DFT results

NiAuIn (space group Imma) by MACE-MPA-0 (machine-learned potential) -> Hill shear modulus 40.36 GPa, Young's modulus (Voigt–Reuss–Hill average) 105.7 GPa, polycrystalline Poisson's ratio ν (Hill average) 0.310, isotropic aggregate VP 3.681 km/s, polycrystalline transverse sound velocity 1.931 km/s, elastic Debye temperature θD 241.2 K
rock-salt RbCl (space group Fm3̄m) by PBEsol -> Hill shear modulus 8.44 GPa, Young's modulus (Voigt–Reuss–Hill average) 21.67 GPa, elastic stiffness c11 39.39 GPa, elastic stiffness c12 5.39 GPa, elastic stiffness c44 5.06 GPa [measured: shear modulus 7.5 GPa (cubic, polycrystal, 293 K), Young's modulus 21 GPa (cubic, polycrystal, 293 K), C11 36.1 GPa (cubic, 298 K), C12 6.2 GPa (rock salt, single crystal), C44 4.7 GPa (295 K)]
K₄HClBr₂ (space group P2/m) by PBEsol -> Hill shear modulus 8.65 GPa, Young's modulus (Voigt–Reuss–Hill average) 21.85 GPa, polycrystalline Poisson's ratio ν (Hill average) 0.263, isotropic aggregate VP 3.383 km/s, polycrystalline transverse sound velocity 1.918 km/s
BaEu₄Sc (space group P4/mmm) by PET-OMat-S (machine-learned potential) -> Hill shear modulus 9.02 GPa, Young's modulus (Voigt–Reuss–Hill average) 22.14 GPa, elastic stiffness c11 25.24 GPa, elastic stiffness c12 4.66 GPa, elastic stiffness c13 11.06 GPa, elastic stiffness c33 17.95 GPa
Ta₃VC₂Si₂ (space group Pm) by PBEsol -> Hill shear modulus 91.45 GPa, Young's modulus (Voigt–Reuss–Hill average) 239.4 GPa, polycrystalline Poisson's ratio ν (Hill average) 0.309, isotropic aggregate VP 5.548 km/s, polycrystalline transverse sound velocity 2.918 km/s, elastic Debye temperature θD 412.9 K
Ca₃Hg₂P₄ (space group C2/m) by HSE06 -> Hill shear modulus 24.78 GPa, Young's modulus (Voigt–Reuss–Hill average) 65.05 GPa, polycrystalline Poisson's ratio ν (Hill average) 0.313, isotropic aggregate VP 4.124 km/s, polycrystalline transverse sound velocity 2.153 km/s, elastic Debye temperature θD 254.9 K
Hf₂SnPtSe₈ (space group P3m1) by rVV10 -> Hill shear modulus 21.14 GPa, Young's modulus (Voigt–Reuss–Hill average) 53.46 GPa, elastic stiffness c11 112.8 GPa, elastic stiffness c12 30.37 GPa, elastic stiffness c13 17.47 GPa, elastic stiffness c33 37.34 GPa
Ni₃Pd₃In₂Sn₄ (space group Imm2) by PET-OMat-S (machine-learned potential) -> Hill shear modulus 38.36 GPa, Young's modulus (Voigt–Reuss–Hill average) 102.8 GPa, highest phonon frequency at q = 0 for the cell used in the calculation 229.1 cm^-1, E_mix (ref. Ni₃InSn₂ and Pd₃InSn₂, both P6/mmm) 28.65 meV per atom, polycrystalline Poisson's ratio ν (Hill average) 0.340, isotropic aggregate VP 4.288 km/s
GdOH (space group P4/nmm) by SevenNet-0 (machine-learned potential) -> Hill shear modulus 60.93 GPa, Young's modulus (Voigt–Reuss–Hill average) 158.9 GPa, elastic stiffness c11 255.3 GPa, elastic stiffness c12 110.5 GPa, elastic stiffness c13 88.76 GPa, elastic stiffness c33 165.0 GPa
AgSnSb (space group F4̄3m) by r2SCAN -> Hill shear modulus 5.63 GPa, Young's modulus (Voigt–Reuss–Hill average) 16.41 GPa, elastic stiffness c11 90.61 GPa, elastic stiffness c12 49.02 GPa, elastic stiffness c44 1.34 GPa, polycrystalline Poisson's ratio ν (Hill average) 0.457
LaPtZnAl₂ (space group I4mm) by SevenNet-l3i5 (machine-learned potential) -> Hill shear modulus 16.54 GPa, Young's modulus (Voigt–Reuss–Hill average) 46.58 GPa, elastic stiffness c11 100.3 GPa, elastic stiffness c12 60.51 GPa, elastic stiffness c13 84.58 GPa, elastic stiffness c33 133.3 GPa
Sc₂GaAlN₄ (space group P4/mmm) by PET-MAD-S 1.6 (machine-learned potential) -> Hill shear modulus 164.6 GPa, Young's modulus (Voigt–Reuss–Hill average) 392.5 GPa, elastic stiffness c11 473.1 GPa, elastic stiffness c12 51.40 GPa, elastic stiffness c13 126.1 GPa, elastic stiffness c33 363.8 GPa
W₂Cr₃Fe (space group Amm2) by MACE-MPA-0 (machine-learned potential) -> Hill shear modulus 90.53 GPa, Young's modulus (Voigt–Reuss–Hill average) 241.9 GPa, polycrystalline Poisson's ratio ν (Hill average) 0.336, isotropic aggregate VP 5.496 km/s, polycrystalline transverse sound velocity 2.731 km/s, elastic Debye temperature θD 386.0 K
Zn₂PbSnS₄ (space group P2/m) by PBEsol -> Hill shear modulus 23.90 GPa, Young's modulus (Voigt–Reuss–Hill average) 64.89 GPa, highest phonon frequency at q = 0 for the cell used in the calculation 273.7 cm^-1, polycrystalline Poisson's ratio ν (Hill average) 0.358, isotropic aggregate VP 4.210 km/s, polycrystalline transverse sound velocity 1.982 km/s
Li₄OBrI (space group I4mm) by MACE-MPA-0 (machine-learned potential) -> Hill shear modulus 15.51 GPa, Young's modulus (Voigt–Reuss–Hill average) 37.34 GPa, elastic stiffness c11 65.84 GPa, elastic stiffness c12 14.55 GPa, elastic stiffness c13 12.51 GPa, elastic stiffness c33 17.42 GPa
HgZnSe₂ (space group Pmc2₁) by PET-OMat-S (machine-learned potential) -> Hill shear modulus 18.85 GPa, Young's modulus (Voigt–Reuss–Hill average) 49.98 GPa, polycrystalline Poisson's ratio ν (Hill average) 0.326, isotropic aggregate VP 3.345 km/s, polycrystalline transverse sound velocity 1.700 km/s, elastic Debye temperature θD 189.1 K
Cs₂MgI₄ (space group I4/mmm) by PBEsol -> Hill shear modulus 4.89 GPa, Young's modulus (Voigt–Reuss–Hill average) 13.09 GPa, elastic stiffness c11 26.49 GPa, elastic stiffness c12 5.57 GPa, elastic stiffness c13 7.62 GPa
NaCd₂InSe₂S₂ (space group Fmm2) by PET-MAD-S 1.6 (machine-learned potential) -> Hill shear modulus 12.01 GPa, Young's modulus (Voigt–Reuss–Hill average) 32.95 GPa, highest phonon frequency at q = 0 for the cell used in the calculation 302.4 cm^-1, E_mix (ref. NaCd₂InS₄ and NaCd₂InSe₄, both I4̄2m) 2.026 meV per atom, polycrystalline Poisson's ratio ν (Hill average) 0.371, isotropic aggregate VP 3.656 km/s
CaTiPt₂In (space group I4̄m2) by PET-MAD-S 1.6 (machine-learned potential) -> Hill shear modulus 27.51 GPa, Young's modulus (Voigt–Reuss–Hill average) 75.70 GPa, elastic stiffness c11 117.0 GPa, elastic stiffness c12 83.65 GPa, elastic stiffness c13 90.61 GPa, elastic stiffness c33 174.0 GPa
YScAu4 (space group C2/m) by PET-OMat-S (machine-learned potential) -> Hill shear modulus 43.17 GPa, Young's modulus (Voigt–Reuss–Hill average) 114.0 GPa, polycrystalline Poisson's ratio ν (Hill average) 0.320, isotropic aggregate VP 3.576 km/s, polycrystalline transverse sound velocity 1.839 km/s, elastic Debye temperature θD 225.9 K
chalcopyrite ZnGeN₂ by PET-OMat-S (machine-learned potential) -> Hill shear modulus 94.86 GPa, Young's modulus (Voigt–Reuss–Hill average) 237.2 GPa, elastic stiffness c11 238.6 GPa, elastic stiffness c12 112.0 GPa, elastic stiffness c13 123.2 GPa, elastic stiffness c33 229.3 GPa
NaTlBa2Br6 (space group R3) by PET-OMat-S (machine-learned potential) -> Hill shear modulus 4.47 GPa, Young's modulus (Voigt–Reuss–Hill average) 12.18 GPa, elastic stiffness c11 21.48 GPa, elastic stiffness c12 13.54 GPa, elastic stiffness c13 11.90 GPa, elastic stiffness c33 16.91 GPa
FeTeSe (space group Pmn2₁) by PBEsol -> Hill shear modulus 88.76 GPa, Young's modulus (Voigt–Reuss–Hill average) 214.4 GPa, polycrystalline Poisson's ratio ν (Hill average) 0.208, isotropic aggregate VP 5.478 km/s, polycrystalline transverse sound velocity 3.327 km/s, elastic Debye temperature θD 416.7 K
Ba₂Mg₂SiGe (space group Pmc2₁) by MACE-MPA-0 (machine-learned potential) -> Hill shear modulus 17.76 GPa, Young's modulus (Voigt–Reuss–Hill average) 45.54 GPa, polycrystalline Poisson's ratio ν (Hill average) 0.282, isotropic aggregate VP 3.777 km/s, polycrystalline transverse sound velocity 2.080 km/s, elastic Debye temperature θD 225.7 K
In5AsSb4 (space group I-4m2) by PBEsol -> Hill shear modulus 21.06 GPa, Young's modulus (Voigt–Reuss–Hill average) 54.61 GPa, elastic stiffness c11 77.09 GPa, elastic stiffness c12 22.62 GPa, elastic stiffness c13 35.26 GPa, elastic stiffness c33 62.19 GPa
Sr₂Ta₂O₇ (space group C2/m) by MACE-MPA-0 (machine-learned potential) -> Hill shear modulus 21.70 GPa, Young's modulus (Voigt–Reuss–Hill average) 59.36 GPa, highest phonon frequency at q = 0 for the cell used in the calculation 804.9 cm^-1, polycrystalline Poisson's ratio ν (Hill average) 0.368, isotropic aggregate VP 4.406 km/s, polycrystalline transverse sound velocity 2.015 km/s
Ca₃SeC₃ (space group P6̄m2) by SevenNet-l3i5 (machine-learned potential) -> Hill shear modulus 25.45 GPa, Young's modulus (Voigt–Reuss–Hill average) 65.93 GPa, elastic stiffness c11 90.80 GPa, elastic stiffness c12 48.55 GPa, elastic stiffness c13 23.00 GPa, elastic stiffness c33 112.5 GPa
Ba₄O₃ (space group P4̄3m) by PET-OMat-S+D3(BJ) (machine-learned potential) -> Hill shear modulus 11.23 GPa, Young's modulus (Voigt–Reuss–Hill average) 30.05 GPa, elastic stiffness c11 38.81 GPa, elastic stiffness c12 26.90 GPa, elastic stiffness c44 17.15 GPa, polycrystalline Poisson's ratio ν (Hill average) 0.338
AgAl2AsTe2 (space group I-4m2) by PET-MAD-S 1.6 (machine-learned potential) -> Hill shear modulus 21.67 GPa, Young's modulus (Voigt–Reuss–Hill average) 57.05 GPa, elastic stiffness c11 89.02 GPa, elastic stiffness c12 23.44 GPa, elastic stiffness c13 40.94 GPa, elastic stiffness c33 78.09 GPa
ZrTiS₄Br₃Cl (space group P1) by SevenNet-l3i5+D3(BJ) (machine-learned potential) -> Hill shear modulus 12.91 GPa, Young's modulus (Voigt–Reuss–Hill average) 33.05 GPa, highest phonon frequency at q = 0 for the cell used in the calculation 574.8 cm^-1, E_mix (ref. Zr₂S₄Br₃Cl and Ti₂S₄Br₃Cl, both P1) -4.087 meV per atom, polycrystalline Poisson's ratio ν (Hill average) 0.280
CsHSe (space group P21/m) by MACE-MPA-0 (machine-learned potential) (remark: doubtful: it relaxed to a cell whose proportions differ from the given one's by over 8%) -> Hill shear modulus 5.60 GPa, Young's modulus (Voigt–Reuss–Hill average) 14.58 GPa, polycrystalline Poisson's ratio ν (Hill average) 0.302, isotropic aggregate VP 2.348 km/s, polycrystalline transverse sound velocity 1.250 km/s, elastic Debye temperature θD 129.8 K
Hg₂Zn₃Se₅ (space group R3m) by PET-MAD-S 1.6 (machine-learned potential) -> Hill shear modulus 21.34 GPa, Young's modulus (Voigt–Reuss–Hill average) 56.50 GPa, elastic stiffness c11 82.73 GPa, elastic stiffness c12 36.77 GPa, elastic stiffness c13 34.86 GPa, elastic stiffness c33 106.0 GPa